According to PET-OMat-S (machine-learned potential), Pt5Rh [P-62m, hexagonal] has a shear modulus (Hill average) of 40.07 GPa, a Young's modulus (Hill average) of 113.6 GPa, an elastic constant C11 of 322.9 GPa, an elastic constant C12 of 200.6 GPa, an elastic constant C13 of 180.0 GPa and an elastic constant C33 of 308.0 GPa.
At the HSE06 hybrid DFT level, CaLaTi4Ir6 [I4/mmm, tetragonal] shows a calculated band gap of 0.00 eV.
According to DFT (PBEsol), chalcopyrite MgGeAs2 has a volume of 24.6 Å³/atom.
At the HISS level, IrCo2GeSi2 [P4mm, tetragonal] shows a volume of 11.4 Å³/atom.
At the PET-OMat-S (machine-learned potential) level, Mg3Hf2Ru [P4/mmm, tetragonal] shows a shear modulus (Hill average) of 25.78 GPa, a Young's modulus (Hill average) of 68.08 GPa, an elastic constant C11 of 146.4 GPa, an elastic constant C12 of 34.02 GPa, an elastic constant C13 of 49.90 GPa and an elastic constant C33 of 59.36 GPa.
At the vdW-DF level, PoSe2 [C2/m, monoclinic] (remark: without LO-TO splitting) shows a highest zone-center phonon of 185 cm-1.
At the HSE06 hybrid DFT level, CrW3Si8 [C222, orthorhombic] shows a volume of 12.9 Å³/atom.
According to r2SCAN meta-GGA, Ti3Mg5 [Pmmm] (on the lattice of Ti3In5) has a magnetic moment of 0.47 μB/atom.
At the DFT (PBEsol) level, Sr2Cu3Sn [R-3m, rhombohedral] shows a resistivity times mean free path, ρλ (in the basal plane) of 16.64 10⁻¹⁶ Ω m², a resistivity times mean free path, ρλ (along c) of 10.91 10⁻¹⁶ Ω m², a Poisson's ratio (Hill average) of 0.299, a longitudinal speed of sound in a polycrystal of 3.806 km/s, a transverse speed of sound in a polycrystal of 2.037 km/s and an elastic Debye temperature of 246.4 K.
According to SG4, CsCd4P2As [P4/mmm] has a volume of 25.8 Å³/atom.
According to MS-B86bl, Pt2Ni2CuRu3 [Fmmm, orthorhombic] (biaxial ε_∥ = -1%, (001) plane) has a density of states within about 0.2 eV of the Fermi level of 1.395 states/eV per atom.
Experimentally, Pd (Fm-3m) has a bulk modulus of 176 GPa (polycrystal). At the PET-OMAD-S (machine-learned potential) level, face-centered cubic Pd shows a bulk modulus of 206 GPa.
At the DFT (PBEsol) level, Pd7In [I4/mmm, tetragonal] shows a lowest optical phonon at the zone centre (negative if imaginary) of 99.99 cm⁻¹.
At the r2SCAN meta-GGA level, CdSc2O [R3m, rhombohedral] shows a volume of 16.7 Å³/atom.
Experiment gives Ga2AsP (alloy, F-43m) a band gap of 2.0 eV (300 K). According to HSE12, CuPt-ordered Ga2AsP [R3m, rhombohedral] has a calculated band gap of 2.13 eV.
At the DFT (PBEsol) level, Na2CdI4 [I-42m] shows an elastic Debye temperature of 44.07 K.